Computed values

TiZrHf4S2Se10 (P1, No. 1) by HSE06+D3(BJ) → calculated direct band gap 1.028 eV
TiRuCu (I4mm) by MACE-MPA-0 (machine-learned potential) → lowest optical phonon frequency at Γ (imaginary shown as negative) 138.0 cm^-1
Bi3In3Au (Fmm2, No. 42), on the lattice of CuIn3Bi3 by vdW-DF2 → N(E) within ~0.2 eV of E_F 0.451 states/eV per atom
AuAgGeO2 (C2/c, No. 15), on the lattice of AgAuSnO2 by DFT-HSE06 → calculated direct band gap 2.443 eV
CrTi5 (Cmmm, No. 65), +4.5% shear strain between [001] and [010] by MACE-MPA-0 (machine-learned potential) → strain-induced change in total energy 3.528 meV/atom, σ_shear 1.578 GPa
Ag3Y2LaMg3 (Amm2, No. 38) by DFT-HSE06 (remark: doubtful: it includes the strain energy of another functional's geometry) → enthalpy of formation -0.28 eV/atom
Ge5C3 (P-43m, No. 215) by GFN1-xTB (tight binding) → calculated Vickers hardness (empirical relation) 10.29 GPa, polycrystalline longitudinal sound velocity 6.250 km s⁻¹, transverse sound velocity v_t of the polycrystalline aggregate 3.548 km s⁻¹, θ_D from the mean sound velocity 472.9 K
Pt2WNbTe8 (Pmm2, No. 25) by r²SCAN+rVV10 → enthalpy of formation -0.20 eV/atom
Ti3PtSi4 (Pm) by DFT-r2SCAN → N(E) within ~0.2 eV of E_F 0.559 states/eV per atom
RhRbCs3O4 (Cm, No. 8) by PBEsol+SOC → maximum site-projected spin moment 1.518 μB, largest magnitude of the atomic orbital moment μ_L 0.091 μB
Ni2Se3S (C2/m), +1.5% biaxial strain in the (010) plane, other dimensions held by r²SCAN+D3(BJ) → average nearest-neighbor distance 2.339 Å, d_min(Ni–first shell) 2.257 Å, longest center-to-vertex distance in the Ni coordination polyhedron 2.411 Å
HfBaS4 (C2/c, No. 15) by DFT-HSE06 → enthalpy of formation -1.56 eV/atom
ZrRuSi (Pnma) by DFT-r2SCAN → V/N 16.1 A^3/atom; vs observed: ZrRuSi (P-62m): volume 15.78 Å³/atom (diffraction)
TaK2Br6 (Fm-3m, No. 225), +1.2% uniaxial strain along [110] by PBEsol+SOC → calculated VBM–CBM gap 0.00 eV
OsKCsO4 (I-4, No. 82) by DFT-r2SCAN → lowest optical phonon frequency at Γ (imaginary shown as negative) 59.68 cm^-1
Pd8NbTi (P4/m, No. 83), at 4 GPa by DFT-r2SCAN → N(E) within ~0.2 eV of E_F 0.827 states/eV per atom